[r2SCAN] MgO3Sn2 (Pmn21), +1% biaxial strain parallel to (001): longest Mg bond length in the first coordination shell = 1.926 angstrom, relative change in the (001) interplanar spacing = -0.791 %
[HSE06] BaBr4H2Sr (P1), P1 chemical order, 58% hetero-pairs: average volume per atom = 29 Å^3/atom
[LDA] C4H10Br2CuN10 (P-1), pressure: 4 GPa (remark: doubtful): m_e* = 3.68 m_e
[r2SCAN+D3(BJ)] C16H4Cl4N4 (P-1), +1% biaxial strain parallel to (010): average volume per atom = 13 Å^3/atom [experiment: unstrained C16H4Cl4N4 (P-1): volume 12.89 Å³/atom (296 K, diffraction)]
[PBEsol] Sr3PtIn3Sn2 (P-62m): average volume per atom = 27 Å^3/atom
[r2SCAN] Cd5Hg2STe6 (Cm): mean first-shell distance at the Hg site = 2.791 angstrom
[PBEsol] FeLaO3 (R-3c), moments alternating up-down-up-down (remark: doubtful): largest on-site spin moment = 1.975 μ_B, energy difference E − E(ferromagnetic start) = 375.9 meV per Fe atom [experiment: FeLaO3 (Pnma): ordered moment 3.77 μB (powder, for Fe, time-of-flight neutron diffraction)]
[WC] Mn3ZnGe2 (P6/mmm), on the lattice of Mn3SnGe2: net magnetization = 1.1 μ_B/atom
[SevenNet-l3i5 (machine-learned potential)] MgHgO2 (Pmmn): E_form = -1.3 eV atom⁻¹
[MS-B86bl] BaCaO6Ru2 (P3m1) (remark: doubtful: it includes the strain energy of another functional's geometry): E_form = -1.6 eV atom⁻¹
[PBEsol] FePd6Sb (P4/mmm), +3% equibiaxial strain in (001), other strain components zero: electronic density of states near the Fermi level (within about 0.2 eV) = 0.678 states/eV per atom, degree of spin polarisation around E_F = -40.57 %, largest on-site spin moment = 3.490 μ_B, E_strain = 30.88 meV per atom, average in-plane normal stress (+ tensile, − compressive) = 10.15 GPa
[GLLB-SC] NaO3Ta (Cmmm): m_h* (harmonic average over directions) = 2.217 m_e